First-principles data

PET-OMAD-S (machine-learned potential) predicts that TaRu$_{5}$Si$_{4}$ in P4/mmm has a single-crystal elastic constant C44 of 83.99 GPa, a Voigt-Reuss-Hill Poisson ratio ν$_{VRH}$ of 0.341, a polycrystalline longitudinal elastic wave velocity v$_{l}$ of 5.963 km s⁻¹, a polycrystalline transverse sound velocity of 2.926 km s⁻¹ and a Debye temperature from elastic constants of 417.0 K.
MACE-MPA-0 (machine-learned potential) predicts that Mg4Rh2PtAu in R-3m has a single-crystal elastic constant C44 of 36.83 GPa, a Voigt-Reuss-Hill Poisson ratio ν$_{VRH}$ of 0.328, a polycrystalline longitudinal elastic wave velocity v$_{l}$ of 4.257 km s⁻¹, a polycrystalline transverse sound velocity of 2.155 km s⁻¹ and a Debye temperature from elastic constants of 286.4 K.
PET-OMat-S (machine-learned potential) predicts that MgY$_{2}$Sc in P4mm has a single-crystal elastic constant C44 of 35.02 GPa, a Voigt-Reuss-Hill Poisson ratio ν$_{VRH}$ of 0.288, a polycrystalline longitudinal elastic wave velocity v$_{l}$ of 4.217 km s⁻¹, a polycrystalline transverse sound velocity of 2.300 km s⁻¹ and a Debye temperature from elastic constants of 251.4 K.
PET-OMAD-S (machine-learned potential) gives SrTiSb$_{2}$ in R$\bar{3}$m a single-crystal elastic constant C44 of 45.74 GPa, a Voigt-Reuss-Hill Poisson ratio ν$_{VRH}$ of 0.276, a polycrystalline longitudinal elastic wave velocity v$_{l}$ of 4.027 km s⁻¹, a polycrystalline transverse sound velocity of 2.241 km s⁻¹ and a Debye temperature from elastic constants of 246.9 K.
SevenNet-l3i5 (machine-learned potential) gives VMn2Zn in P4/mmm (remark: doubtful: it relaxed to a cell whose proportions differ from the given one's by over 8%) a single-crystal elastic constant C44 of 77.41 GPa, a Voigt-Reuss-Hill Poisson ratio ν$_{VRH}$ of 0.343, a polycrystalline longitudinal elastic wave velocity v$_{l}$ of 5.046 km s⁻¹, a polycrystalline transverse sound velocity of 2.466 km s⁻¹ and a Debye temperature from elastic constants of 355.9 K.
PET-OMat-S (machine-learned potential) gives Sc$_{2}$Pd$_{3}$Al in P$\bar{3}$m1 a single-crystal elastic constant C44 of 13.91 GPa, a Voigt-Reuss-Hill Poisson ratio ν$_{VRH}$ of 0.406, a polycrystalline longitudinal elastic wave velocity v$_{l}$ of 4.625 km s⁻¹, a polycrystalline transverse sound velocity of 1.840 km s⁻¹ and a Debye temperature from elastic constants of 241.7 K.
EAM (force field) predicts that Co$_{3}$AgCu$_{3}$ in R3m has a single-crystal elastic constant C44 of 27.58 GPa, a Voigt-Reuss-Hill Poisson ratio ν$_{VRH}$ of 0.373, a polycrystalline longitudinal elastic wave velocity v$_{l}$ of 4.490 km s⁻¹, a polycrystalline transverse sound velocity of 2.021 km s⁻¹ and a Debye temperature from elastic constants of 292.3 K.
SevenNet-l3i5 (machine-learned potential) predicts that Nb$_{6}$NiCu in I4/mmm (remark: doubtful: it relaxed to a cell whose proportions differ from the given one's by over 8%) has a single-crystal elastic constant C44 of 41.15 GPa, a Voigt-Reuss-Hill Poisson ratio ν$_{VRH}$ of 0.395, a polycrystalline longitudinal elastic wave velocity v$_{l}$ of 5.274 km s⁻¹, a polycrystalline transverse sound velocity of 2.195 km s⁻¹ and a Debye temperature from elastic constants of 288.6 K.
PET-MAD-S 1.6 (machine-learned potential) gives Y3CuAg2Al3 in P-62m a single-crystal elastic constant C44 of 58.74 GPa, a highest Γ-point phonon frequency of the simulation cell of 279.8 1/cm, a ΔH$_{mix}$ relative to YAgAl (P$\bar{6}$2m) and YCuAl (P$\bar{6}$2m) of -11.72 meV atom⁻¹, a Voigt-Reuss-Hill Poisson ratio ν$_{VRH}$ of 0.268, a polycrystalline longitudinal elastic wave velocity v$_{l}$ of 4.844 km s⁻¹ and a polycrystalline transverse sound velocity of 2.727 km s⁻¹.
PET-OMat-S (machine-learned potential) gives Pd$_{6}$Ge$_{2}$As in P$\bar{6}$2m a single-crystal elastic constant C44 of 63.83 GPa, a Voigt-Reuss-Hill Poisson ratio ν$_{VRH}$ of 0.395, a polycrystalline longitudinal elastic wave velocity v$_{l}$ of 4.325 km s⁻¹, a polycrystalline transverse sound velocity of 1.800 km s⁻¹ and a Debye temperature from elastic constants of 243.0 K.
MACE-MPA-0 (machine-learned potential) predicts that AuCuIn$_{4}$ in P4/mmm has a single-crystal elastic constant C44 of 18.68 GPa, a Voigt-Reuss-Hill Poisson ratio ν$_{VRH}$ of 0.350, a polycrystalline longitudinal elastic wave velocity v$_{l}$ of 3.067 km s⁻¹, a polycrystalline transverse sound velocity of 1.474 km s⁻¹ and a Debye temperature from elastic constants of 172.4 K.
PET-MAD-S 1.6 (machine-learned potential) predicts that Y3Cu2Ag in P4/mmm has a single-crystal elastic constant C44 of 31.70 GPa, a Voigt-Reuss-Hill Poisson ratio ν$_{VRH}$ of 0.306, a polycrystalline longitudinal elastic wave velocity v$_{l}$ of 4.161 km s⁻¹, a polycrystalline transverse sound velocity of 2.200 km s⁻¹ and a Debye temperature from elastic constants of 262.0 K.
DFT (PBEsol) gives InAl$_{2}$B$_{2}$As$_{5}$ in R3m a single-crystal elastic constant C44 of 35.91 GPa, a Voigt-Reuss-Hill Poisson ratio ν$_{VRH}$ of 0.266, an empirically estimated Vickers hardness of 6.627 GPa, a polycrystalline longitudinal elastic wave velocity v$_{l}$ of 5.416 km s⁻¹, a polycrystalline transverse sound velocity of 3.059 km s⁻¹ and a Debye temperature from elastic constants of 373.2 K.
DFT (PBEsol) gives RbKNaReO$_{4}$ in I$\bar{4}$ a single-crystal elastic constant C44 of 16.33 GPa, a highest Γ-point phonon frequency of the simulation cell of 840.8 1/cm, a Voigt-Reuss-Hill Poisson ratio ν$_{VRH}$ of 0.292, a polycrystalline longitudinal elastic wave velocity v$_{l}$ of 3.640 km s⁻¹, a polycrystalline transverse sound velocity of 1.974 km s⁻¹ and a Debye temperature from elastic constants of 251.4 K.
MEAM (force field) gives Ag$_{8}$Cu in P$\bar{3}$1m a single-crystal elastic constant C44 of 31.12 GPa, a Voigt-Reuss-Hill Poisson ratio ν$_{VRH}$ of 0.361, a polycrystalline longitudinal elastic wave velocity v$_{l}$ of 3.936 km s⁻¹, a polycrystalline transverse sound velocity of 1.835 km s⁻¹ and a Debye temperature from elastic constants of 242.8 K.
PET-OMat-S+D3(BJ) (machine-learned potential) predicts that TaV3O10 in P-4m2 has a single-crystal elastic constant C44 of 24.35 GPa and a Voigt-Reuss-Hill Poisson ratio ν$_{VRH}$ of 0.257.
SevenNet-0 (machine-learned potential) gives AcZn$_{2}$VN$_{4}$ in I$\bar{4}$2m a single-crystal elastic constant C44 of 43.59 GPa, a Voigt-Reuss-Hill Poisson ratio ν$_{VRH}$ of 0.357, a polycrystalline longitudinal elastic wave velocity v$_{l}$ of 4.870 km s⁻¹, a polycrystalline transverse sound velocity of 2.297 km s⁻¹ and a Debye temperature from elastic constants of 324.8 K.
EAM (force field) gives Ti$_{4}$Cu$_{3}$ in P6/mmm a single-crystal elastic constant C44 of 12.16 GPa, a highest Γ-point phonon frequency of the simulation cell of 424.4 1/cm, a Voigt-Reuss-Hill Poisson ratio ν$_{VRH}$ of 0.357, a polycrystalline longitudinal elastic wave velocity v$_{l}$ of 5.025 km s⁻¹, a polycrystalline transverse sound velocity of 2.369 km s⁻¹ and a Debye temperature from elastic constants of 321.8 K.
SevenNet-l3i5 (machine-learned potential) predicts that BaSrTlInI6 in R3 has a single-crystal elastic constant C44 of 3.50 GPa, a highest Γ-point phonon frequency of the simulation cell of 102.4 1/cm, a ΔH$_{mix}$ relative to BaSrTl$_{2}$I$_{6}$ (R3) and BaSrIn$_{2}$I$_{6}$ (R3) of -0.140 meV atom⁻¹, a Voigt-Reuss-Hill Poisson ratio ν$_{VRH}$ of 0.409, a polycrystalline longitudinal elastic wave velocity v$_{l}$ of 1.827 km s⁻¹ and a polycrystalline transverse sound velocity of 0.717 km s⁻¹.
PET-OMat-S (machine-learned potential) predicts that AgHg$_{2}$GaS$_{4}$ in I$\bar{4}$2m has a single-crystal elastic constant C44 of 25.04 GPa, a highest Γ-point phonon frequency of the simulation cell of 308.5 1/cm, a Voigt-Reuss-Hill Poisson ratio ν$_{VRH}$ of 0.351, a polycrystalline longitudinal elastic wave velocity v$_{l}$ of 3.596 km s⁻¹, a polycrystalline transverse sound velocity of 1.725 km s⁻¹ and a Debye temperature from elastic constants of 198.8 K.
PET-OMat-S (machine-learned potential) predicts that Th$_{3}$Pt$_{4}$ in R$\bar{3}$ has a single-crystal elastic constant C44 of 30.69 GPa and a Voigt-Reuss-Hill Poisson ratio ν$_{VRH}$ of 0.408.
Measurements on BaSi2 (Pnma) find a longitudinal speed of sound of 4.1 km/s (measured sound velocity) and a Debye temperature of 260 K. PET-MAD-S 1.6 (machine-learned potential) predicts that trigonal BaSi$_{2}$ in P$\bar{3}$m1 has a single-crystal elastic constant C44 of 50.39 GPa, a Voigt-Reuss-Hill Poisson ratio ν$_{VRH}$ of 0.212, a polycrystalline longitudinal elastic wave velocity v$_{l}$ of 4.776 km s⁻¹, a polycrystalline transverse sound velocity of 2.886 km s⁻¹ and a Debye temperature from elastic constants of 323.3 K.
PET-MAD-S 1.6 (machine-learned potential) gives Ti3Nb3GeSi2 in P-62m a single-crystal elastic constant C44 of 96.56 GPa, a Voigt-Reuss-Hill Poisson ratio ν$_{VRH}$ of 0.274, a polycrystalline longitudinal elastic wave velocity v$_{l}$ of 6.643 km s⁻¹, a polycrystalline transverse sound velocity of 3.710 km s⁻¹ and a Debye temperature from elastic constants of 487.2 K.
Stillinger-Weber (force field) gives CdZn$_{4}$Se$_{4}$Te in I$\bar{4}$m2 a single-crystal elastic constant C44 of 32.50 GPa, a Voigt-Reuss-Hill Poisson ratio ν$_{VRH}$ of 0.304, a polycrystalline longitudinal elastic wave velocity v$_{l}$ of 4.444 km s⁻¹, a polycrystalline transverse sound velocity of 2.357 km s⁻¹ and a Debye temperature from elastic constants of 268.7 K.